Computed values

Compound & Space group & Case & expt. & Functional & Remark & Result \\
\hline
Ru5Ni & Cmmm & - & - & HSE06 & doubtful: it includes the strain energy of another functional's geometry & E$_f$ 0.2 eV/atom \\
C6F8O4 & P-1 & at 1.5 GPa & - & PBEsol+D3(BJ) & - & calculated direct band gap 2.998 eV \\
Re$_2$CrMn$_3$ & R$\bar{3}$m & - & - & PET-OMat-S (machine-learned potential) & - & bulk modulus 289 GPa \\
LuSe (lutetium monoselenide) & P6$_3$/mmc & - & LuSe (Fm-3m): volume 21.67 Å³/atom (diffraction) & r2SCAN & - & atomic volume 22 Å3/atom \\